crystal  space group  lab value  method  result
YAlO3  Pnma  electronic permittivity 3.677 (orthorhombic distorted perovskite (Pbnm), single crystal, along a, 300 K, spectroscopic ellipsometry)  B3LYP  high-frequency dielectric constant ε∞ 3.67
LiN₃  C2/m  bulk modulus 19.1 GPa (equation of state)  r²SCAN+D3  bulk modulus B0 42 GPa
cristobalite-like BPO₄  -  volume 10.38 Å³/atom (diffraction)  HSEsol  mean atomic volume 10.5 Å³ per atom
perovskite KNiF3  Pm-3m  -  LDA  ΔHf -2.35 eV atom⁻¹